We ran LC-ωPBE on SrLiSeF (P4/nmm) and found that its calculated E$_{gap}$ is 8.92 eV.
We ran HSE on Pd4NiCoSn2 (Pmmm) and found that its calculated E$_{gap}$ is 0.00 eV.
We ran HSE on ScZn$_{3}$AlO$_{6}$ (R3m) (-0.75% (11-20) biaxial strain) and found that its calculated E$_{gap}$ is 3.87 eV.
When Ba3SrMg4 (P4/mmm) (-1.5% uniaxial strain along [001]) is calculated with HSE, the calculated E$_{gap}$ is 0.00 eV.
When Ca$_{2}$PbCl$_{6}$ (P-31m) (-1.5% (0001) biaxial strain) is calculated with SOGGA11-X, the calculated E$_{gap}$ is 6.74 eV.
We ran TPSS on CsOsF6 (R-3m) and found that its calculated E$_{gap}$ is 1.83 eV.
We ran HSE on BeCd$_{4}$S$_{5}$ (I-4) (+0.75% (001) biaxial strain) and found that its calculated E$_{gap}$ is 2.58 eV.
We ran r²SCAN on CuInSbSe$_{4}$ (Imma) (lattice parameters set to CuInSbS$_{4}$ values) and found that its calculated E$_{gap}$ is 0.00 eV.
We ran r²SCAN on Ti$_{6}$Al$_{3}$C$_{2}$N (P6$_{3}$22) and found that its calculated E$_{gap}$ is 0.00 eV.
We ran HSE on GaAl$_{3}$P$_{2}$Sb$_{2}$ (Amm2) and found that its calculated E$_{gap}$ is 1.13 eV.
When Si$_{2}$C$_{3}$ (C2/m) (uniaxial strain ε = -1% along [100]) is calculated with B1WC, the calculated E$_{gap}$ is 1.91 eV.
When Sr$_{3}$SiO (Imma) is calculated with r2SCANh, the calculated E$_{gap}$ is 0.75 eV. As measured, Sr3SiO (Pnma) has a band gap of 0.84 eV (powder, diffuse reflectance).